DFT results

FeIrNiGa (F-43m) by optB88-vdW -> net magnetization 0.85 μ_B/atom
VPt₃ (P6₃/mmc) by r2SCAN -> net magnetization 0.28 μ_B/atom; vs measured: VPt3 (Pm-3m): saturation moment per atom = 0.025 μB (4.2 K, high-field magnetization to 150 kOe)
FeWS₂Se₂ (C2/m), cell parameters taken from SnWS₂Se₂ by LDA -> net magnetization 0.48 μ_B/atom
NbVBr₆ (P-31m) by rev-vdW-DF2 -> net magnetization 0.22 μ_B/atom